Within r²SCAN+D3(BJ)+SOC, S substituting for Se (site 7 of 7) in Pt3ZrTeSe7 [P3m1] (1 in 21) (remark: doubtful: it includes the strain energy of another functional's geometry) is found to have a ΔE_sub of -0.06 eV.
Within r²SCAN, an aluminum-on-arsenic substitution in SrIr2As2 [I4/mmm] (site fraction 1/10) is found to have a ΔE_sub of -0.42 eV.
A neutral yttrium-on-aluminum antisite in Y3PtAl3Si2 [P-62m] (27-atom supercell, referenced to the pure elements) was studied in HSE (remark: doubtful: it includes the strain energy of another functional's geometry), where its formation energy E_f equals 1.42 eV.
Within HISS, the (110) surface of Mo2IrCo [P4/mmm] (7.6 Å film) is found to have an electron work function of 4.60 eV.
A (101) slab of HfSb2 (hafnium diantimonide) [I4/mcm] (6.8 Å thick film) was studied in optB88-vdW (remark: doubtful), where its electron work function equals 4.56 eV.
Within MS-B86bl, IrPt3Sb8(0001) [R-3] (3.7 Å thick film) is found to have an electronic DOS in a window of about ±0.2 eV centered on the Fermi energy of 0.504 states/eV per atom.
A neutral nitrogen vacancy defect (site 8 of 8) in In2GaAl5N8 [Cm] (supercell size: 32 atoms) was studied in r²SCAN (remark: doubtful: the moment doesn't fit the electron count, so bands are partly filled on this k-mesh), where its total spin moment ms of the cell equals 0.555 μB and its largest single-site spin moment (m_max) equals 0.051 μB.
A (0001) film of Ba (about 14 Å thick) was studied in GGA-PBEsol, where its electron work function equals 2.40 eV.
Within r²SCAN, LaRuIrP2 [P4/nmm] is found to have an electronic DOS in a window of about ±0.4 eV centered on the Fermi energy of 0.341 states/eV per atom.
Ti2N (dititanium nitride) [P-31m] was studied in r²SCAN, where its formation enthalpy equals -1.40 eV per atom. As measured, Ti2N (P42/mnm) has a formation enthalpy of -397.4 kJ/mol, or -1.373 eV/atom (handbook value quoted as experimental).
ScZrIn [P63/mmc] was studied in r²SCAN+D3(BJ)-ATM (remark: doubtful: the cells may differ in a second way, such as a distortion that only some of them made, so their differences needn't come from the stated change), where its electronic DOS in a window of about ±0.2 eV centered on the Fermi energy equals 1.328 states/eV per atom.
A neutral Sn vacancy (next to 4 Ge) in SnGe3 [C2/m] (32-atom cell, Sn-rich) was studied in WC (remark: doubtful: it includes the strain energy of another functional's geometry), where its formation energy E_f equals 2.20 eV.